{"compound": "RhIrW2", "space_group": "I4/mmm, no. 139", "method": "DFT-LDA", "remark": "doubtful: it includes the strain energy of another functional's geometry", "heat of formation [eV/atom]": -0.25}
{"compound": "AlPd5Hf", "space_group": "P4/mmm, no. 123", "system": "Au substitutional on Pd (12-fold site), on 1 of 20 sublattice sites", "method": "r2SCAN meta-GGA", "density of states within about 0.4 eV of the Fermi energy [states/eV per atom]": 0.158}
{"compound": "(001) SiSn surface", "space_group": "P4_322, no. 95", "system": "11.9 Å layer with hydrogen surface passivation", "method": "r2SCAN meta-GGA", "CBM depth below vacuum [eV]": 3.73}
{"compound": "(110) RhSm surface", "space_group": "Pm-3m, no. 221", "system": "slab thickness = 4.8 Å", "method": "HSE06 hybrid DFT", "magnetic moment [Bohr magnetons per atom]": 2.70}
{"compound": "La2CrO6", "space_group": "C2/c", "system": "(001) surface, 12.0 Å film", "method": "HISS+SOC", "computed E_gap [eV]": 3.72, "observed": "bulk La2CrO6 (C2/c): band gap 2.39 eV (powder, diffuse reflectance absorption edge)"}
{"compound": "vacancy-ordered double perovskite SnRb2Br6", "method": "MACE-MPA-0+D3(BJ) (machine-learned potential)", "heat of formation [eV/atom]": -1.54}
{"compound": "orthorhombic ZrCaO3", "system": "Cd substitutional on Zr, on 1 of 8 sublattice sites", "method": "HSE06 hybrid DFT", "computed largest spacing between adjacent energy levels near the Fermi level [eV]": 3.816, "computed E_LUMO − E_HOMO [eV]": 0.777, "total magnetic moment per cell [Bohr magnetons]": 2, "largest atomic spin magnetic moment [Bohr magnetons]": 0.283}
{"compound": "(11-20) Co2RhLa6 surface", "space_group": "P-31m, no. 162", "system": "slab thickness = 13.9 Å", "method": "r2SCAN meta-GGA", "avg. NN distance rNN [Å]": 2.636, "separation of the film's two opposite outermost atomic planes [Å]": 12.40, "shortest interatomic contact [Å]": 2.290}
{"compound": "PtAgCu2", "space_group": "P4/mmm", "system": "(110) surface, 3.9 Å film", "method": "rev-vdW-DF2", "remark": "doubtful", "density of states within about 0.2 eV of the Fermi energy [states/eV per atom]": 0.453}
{"compound": "AlFeGe", "space_group": "P4_2/mmc, no. 131", "system": "Ga substitutional on Al, 25% Ga-doped", "method": "TM", "density of states within about 0.4 eV of the Fermi energy [states/eV per atom]": 0.659}
{"compound": "Nb2Hf2CN3", "space_group": "P2/m, no. 10", "system": "neutral C vacancy defect, 32-atom supercell", "method": "HSE06 hybrid DFT", "density of states within about 0.4 eV of the Fermi energy [states/eV per atom]": 0.306}
{"compound": "(010) ZnCd3Se3Te surface", "space_group": "Cm, no. 8", "system": "slab thickness = 6.4 Å", "method": "DFT (PBEsol)", "CBM depth below vacuum [eV]": 3.91}
{"compound": "Ta5NbRh2", "space_group": "P-4m2", "system": "neutral Rh vacancy, 32-atom cell, from the pure elements", "method": "r2SCAN+D3(BJ)", "formation energy [eV]": 5.52}
{"compound": "CsSiTe3", "space_group": "Cc, no. 9", "system": "neutral Te vacancy defect (site 4 of 6), vs. pure elements, 40 atoms/cell", "method": "DFT (PBEsol)", "formation energy [eV]": 1.28}
{"compound": "(110) Al4GaN5 surface", "space_group": "I4/m, no. 87", "system": "slab thickness = 4.6 Å", "method": "HSE06 hybrid DFT", "CBM depth below vacuum [eV]": 3.21}
{"compound": "B8 AlAs", "system": "Se substitutional on Al, on 1 of 18 sublattice sites", "method": "HSE06 hybrid DFT", "remark": "doubtful: it includes the strain energy of another functional's geometry", "substitutional energy [eV]": 2.16}
{"compound": "BiNi2Sc2Sb", "space_group": "R3m, no. 160", "method": "LAK", "computed largest spacing between adjacent energy levels near the Fermi level [eV]": 0.397, "computed E_LUMO − E_HOMO [eV]": 0.397}
{"compound": "Ga2Sr3O6", "space_group": "I4/mmm, no. 139", "method": "HSE06 hybrid DFT", "computed E_gap [eV]": 2.83}
{"compound": "Sr4Ti3O10", "space_group": "I4/mmm", "system": "In substituting for Sr (9-fold site), 12.5% In", "method": "r2SCAN meta-GGA", "lattice parameter a [Å]": 3.895, "unit-cell parameter c [Å]": 28.04, "atomic volume change ΔΩ/Ω0 [%]": -0.884}
{"compound": "SnAuAg", "space_group": "F-43m, no. 216", "method": "DFT (PBEsol)", "density of states within about 0.2 eV of the Fermi energy [states/eV per atom]": 0.369, "⟨vF⟩ [10⁵ m/s]": 11.12, "isotropic shear modulus μ (Hill approximation) [GPa]": 6.79, "Young's modulus E in the Hill approximation [GPa]": 19.87, "elastic constant C11 [GPa]": 95.30, "elastic constant C12 [GPa]": 87.27}
{"compound": "CuAgRhI6", "space_group": "R3", "method": "HISS+SOC", "density of states within about 0.4 eV of the Fermi energy [states/eV per atom]": 0.592}
{"compound": "ZnCuAgGeTe4", "space_group": "I-4, no. 82", "method": "DFT (PBEsol)", "density of states within about 0.4 eV of the Fermi energy [states/eV per atom]": 0.199}
{"compound": "Ba2TiTaO6", "space_group": "Fm-3m", "system": "W substituting for Ta, 1 in 4", "method": "DFT (PBEsol)", "density of states within about 0.4 eV of the Fermi energy [states/eV per atom]": 0.231}
{"compound": "(100) Ga2PtZr2 surface", "space_group": "P4/mbm, no. 127", "system": "slab thickness = 13.0 Å", "method": "HISS", "work function φ [eV]": 3.54}